Simulation summary

Within HLE17, carbon dioxide (CO2) (Pbcn) (at 1 GPa) is found to have a calculated band gap of 8.32 eV. InGa2Al3As6 (P3m1) was studied in SOGGA11-X, where its calculated band gap equals 3.12 eV. strontium hexafluorotitanate (SrTiF6) (Fm-3m) was studied in ωB97X, where its calculated band gap equals 12.53 eV. Within GW (G0W0@PBE), niningerite (magnesium sulfide) is found to have a calculated band gap of 4.05 eV. Within HSE06, ordered Hf0.8Zr0.2Ag (P4/mmm) is found to have a calculated band gap of 0.00 eV. Experimentally, HfS0.5Se1.5 (alloy, P-3m1) has a band gap of 1.35 eV (300 K, optical absorption edge). ordered HfS0.5Se1.5 (P3m1) was studied in HSE06, where its calculated band gap equals 1.25 eV. PdNiPtSi2 (Pmc21) was studied in PBEsol, where its calculated band gap equals 0.00 eV. Within r²SCAN, HfTiAg10 (I4/mmm) (+1% uniaxial strain along [001]) is found to have a calculated band gap of 0.00 eV. SrPbZn2Cl8 (I-4) was studied in DD-r2SCANH, where its calculated band gap equals 6.66 eV. Within PBEsol, SnGeS2 (P4/mmm) is found to have a calculated band gap of 0.00 eV. Zr6NiIn2 (P-62m) was studied in GAM, where its calculated band gap equals 0.00 eV. Within LDA, PdPt2PTe (P21/m) is found to have a calculated band gap of 0.00 eV. Mg2ZnSe2Te (I-4m2) (+2.25% shear strain between [100] and [001]) was studied in r²SCAN, where its calculated band gap equals 2.13 eV. Within B3LYP, Ge6SnSe8 (R-3) is found to have a calculated band gap of 1.29 eV. Within SCAN+rVV10, ZrPtGe2 (P4/nmm) is found to have a calculated band gap of 0.00 eV. Li3BiO4 (I-43m) (in the Li3NbO4 lattice) was studied in DD-RSH-CAM, where its calculated band gap equals 4.38 eV.